[HSE06] NaAlNH (space group P63mc): calculated minimum direct band gap = 4.772 eV
[HSEsol] monoclinic PbS4Sn2Zn (space group Cm), under biaxial strain of +3% in the (100) plane, other dimensions fixed: calculated minimum direct band gap = 1.825 eV, elastic strain energy = 10.55 meV atom⁻¹, mean in-plane stress σ_∥ (positive = tensile) = 2.133 GPa
[HSE06] monoclinic Cs2Li2O4Pt (space group C2/m): calculated minimum direct band gap = 2.622 eV
[HSEsol] rhombohedral Ge3Si (space group R-3m): calculated minimum direct band gap = 1.104 eV
[N12-SX] trigonal BaCd2O3 (space group P-3m1), lattice fixed to that of SrCd2O3: calculated minimum direct band gap = 2.595 eV
[HSE06] cubic Br3Ca3P (space group Pm-3m), -0.5% [001] uniaxial strain: calculated minimum direct band gap = 2.487 eV
[RS-DDH] monoclinic Li3SSbSe3 (space group Cm): calculated minimum direct band gap = 3.108 eV
[LC-ωPBE] rhombohedral Cd3MgS3Te (space group R3m): calculated minimum direct band gap = 6.745 eV, G_VRH = 18.92 GPa, isotropic Young's modulus in the Voigt–Reuss–Hill (VRH) scheme = 51.46 GPa, C11 = 91.85 GPa, C12 = 48.28 GPa, C13 = 43.59 GPa
[LDA] hexagonal SrTe (space group P6_3/mmc), +2.4% [11-20] uniaxial strain: calculated minimum direct band gap = 1.991 eV [observed: unstrained SrTe (Fm-3m): smallest direct gap 3.6 eV (optical spectroscopy)]
[revPBE0] orthorhombic B2SrTe4 (space group Cccm): calculated minimum direct band gap = 1.858 eV
[HSE06@PBE] tetragonal InLiS2 (space group I4_1/amd): calculated minimum direct band gap = 2.450 eV [observed: InLiS2 (orthorhombic wurtzite-type (beta-NaFeO2 type), Pna21): band gap 3.57 eV (single crystal, 300 K, optical absorption edge)]
[r2SCAN+D4] tetragonal Al2Se5 (space group I4/m), +1% [100] uniaxial strain: calculated minimum direct band gap = 2.085 eV
[r2SCAN+D3(BJ)-ATM+SOC] orthorhombic AgCsMgS2 (space group Cmme), ε_biax = +3% in the (010) plane: calculated minimum direct band gap = 2.920 eV
[HSE06] orthorhombic CdP2 (space group Pna2_1): calculated minimum direct band gap = 2.441 eV [observed: CdP2 (P43212): band gap 2.02 eV (single crystal, 293 K)]
[ωB97X] SnHgS2 (space group R3m): calculated minimum direct band gap = 5.339 eV
[GW (G0W0@r2SCAN)] rhombohedral Cd3S3SnTe (space group R3m): calculated minimum direct band gap = 2.533 eV
[PBE0] tetragonal AsGaS4 (space group I-4), lattice fixed to that of AlAsS4: calculated minimum direct band gap = 4.028 eV
[LDA] monoclinic HgPbSeTe (space group Cm) (remark: doubtful: it relaxed to a cell whose proportions differ from the given one's by over 8%): calculated minimum direct band gap = 1.118 eV
[r2SCAN] triclinic CuO6Sc3 (space group P-1), ε_biax = +1.5% in the (010) plane: calculated minimum direct band gap = 1.131 eV
[SOGGA11] monoclinic AlCs2ScTe4 (space group C2), ε_biax = +3% in the (001) plane (remark: doubtful: it relaxed to a cell whose proportions differ from the given one's by over 8%): calculated minimum direct band gap = 2.108 eV
[HSE06] trigonal STeZn2 (space group P3m1), +3% [11-20] uniaxial strain: calculated minimum direct band gap = 1.226 eV, elastic strain energy = 4.732 meV atom⁻¹, uniaxial stress (tension positive) = 2.040 GPa
[WC] orthorhombic AlS (space group Pnnm): calculated minimum direct band gap = 1.803 eV
[sX-LDA] monoclinic AgGaS3Zn (space group Cm): calculated minimum direct band gap = 1.669 eV
[HISS] rhombohedral Al3InSb4 (space group R3m): calculated minimum direct band gap = 1.754 eV